Computed values

At the rVV10 level, alpha-oxygen (C2/m) (at 3 GPa) (remark: without LO-TO splitting) shows a highest optical phonon frequency at Γ of 1502 cm^-1.

According to HSE06 hybrid DFT, C$_2$O$_4$RbS$_2$Sc (P$\bar{1}$) has a calculated E$_g$ of 3.71 eV.

At the MACE-MPA-0 (machine-learned potential) level, HgBiOS (C2) shows a B$_0$ of 27 GPa.

According to r²SCAN+D3(BJ)-ATM, AgAl$_3$Sc$_4$ (I4/mmm) has a heat of formation of -0.44 eV/atom.

At the r²SCAN+rVV10 level, Ag$_2$AuRbS$_2$ (C2/m) (+0.8% equibiaxial strain in (010)) shows an energy relative to the unstrained structure of 0.285 meV atom⁻¹ and a ⟨σ$_∥$⟩ (tension positive) of 0.217 GPa.

According to MS2, AuGaHf (F$\bar{4}$3m) has a V/N of 19.8 A^3/atom.

According to r2SCAN meta-GGA, Ge$_2$HfN$_4$ (R3m) has a lowest Γ-point phonon frequency excluding acoustic modes (imaginary reported as negative) of 93.34 cm^-1, an isotropic average of the lattice thermal conductivity tensor at 300 K of 4.850 W/(m·K), a κ$_L$ (⊥ c, 300 K) of 4.860 W/(m·K), a κ$_{ph}$ ∥ c at 300 K of 4.831 W/(m·K) and an orientation-averaged phonon thermal conductivity at 300 K for isotopically pure material of 4.874 W/(m·K).

At the r2SCAN meta-GGA level, Cu$_2$GaRh (P4/mmm) (uniaxial strain ε = +3% along [110]) (remark: doubtful) shows a c-axis lattice parameter of 3.855 angstrom.

According to HSE06 hybrid DFT, VZr3Ti2N6 (P-3m1) has a calculated E$_g$ of 0.00 eV.

According to r2SCAN meta-GGA, BaAg3Ga (I4mm) has a heat of formation of -0.24 eV/atom.

According to HSE06 hybrid DFT, Hf4InGaN2 (P-6m2) (remark: without LO-TO splitting) has a highest optical phonon frequency at Γ of 541 cm^-1.

According to evGW@r²SCAN, LaTaN2O (Pmc21) has a calculated lowest direct band-gap energy E$_{dir}$ of 2.643 eV. In the lab, LaTaN2O (alloy, Imma) shows a band gap of 2.0 eV (optical measurement).